DFT (r2SCAN) run on BaAg2CuV2O8 (P-1) finished: bulk modulus = 76 GPa
DFT (r2SCAN) run on Ca2SiN2 (P42/mbc), no spin finished: density = 3.01 g/cm³, cohesive energy = 4.87 eV/atom, states at Fermi level = 0.074 per eV per atom
DFT (r2SCAN) run on triclinic lanthanum tungsten oxide La2W19O57 (No. 2), neutral oxygen monovacancy (V_O) finished: change of the net moment by a vacancy = 0.00 μB
DFT (r2SCAN) run on tetragonal zinc beryllium oxide ZnBe3O4 (No. 121) finished: net moment = 0.00 μB/atom
DFT (r2SCAN) run on orthorhombic Li-Co-Ni compound LiCo2Ni5 (No. 42) finished: mean energy of a set of vacancies = 1.57 eV
DD-r2SCANH with spin-orbit coupling run on orthorhombic AgMoO2(AsO4) (No. 19) finished: excess of the least direct gap over the band gap by DD-r2SCANH = 0.02 eV
DFT (r2SCAN) run on ScGe3 (Cmcm) finished: energy of formation = -0.38 eV/atom
DFT (r2SCAN) run on TlAgPbAs2S5 (P-1), (221) surface finished: surface energy = 0.21 J/m2
DFT (r2SCAN) run on tetragonal titanium copper antimonide Ti2CuSb3 (No. 115) finished: volume = 19.8 Å³/atom; vs observed: volume = 22.18 Å³/atom (diffraction)
r2SCAN+rVV10 run on ScCdSn (Cmmm) finished: elongation of the equilibrium shape = 1.06, flatness of the equilibrium shape = 1.14, share of the equilibrium shape on its main form of face = 42 %, mean surface energy of the equilibrium shape = 1.05 J/m², formation energy of a 5 nm particle = -0.294 eV per atom, sphericity of the equilibrium shape = 0.94
DFT (r2SCAN) run on cubic Y-Ni-Tl compound Y12Ni6Tl (211) surface (No. 204) finished: work function = 3.08 eV
r2SCAN+rVV10 run on triclinic KTe2F9 (1-11) surface (No. 2) finished: surface energy = 0.29 J/m2
DFT (r2SCAN) run on tetragonal praseodymium cobalt phosphide PrCo2P2 (No. 139) (remark: 4f moments left out) finished: net moment = 0.34 μB/atom
DFT (r2SCAN) run on orthorhombic W-Ru-Ir compound W15Ru48Ir (No. 42), iridium dissolved at low concentration (remark: with the Ir on Ru) finished: heat of solution of the dopant = -0.82 eV, heat of solution of the dopant at saturation = 0.01 eV, change of volume by one atom of the dopant = 0.4 Å³, binding energy of the dopant with a vacancy = 0.02 eV
DFT (r2SCAN) run on orthorhombic Ti-Be-Ga compound Ti2Be2Ga (010) surface (No. 65) finished: surface energy = 2.15 J/m2
DFT (r2SCAN) run on orthorhombic lanthanum bismuth selenide La5Bi4Se (010) surface (No. 71) (remark: on (010), nearest to Bi and La) finished: barrier to splitting adsorbed NH3 in r2SCAN = 1.55 eV, barrier to splitting gaseous NH3 in r2SCAN = 0.63 eV, transition-state energy for splitting NH3 in r2SCAN = 0.632 eV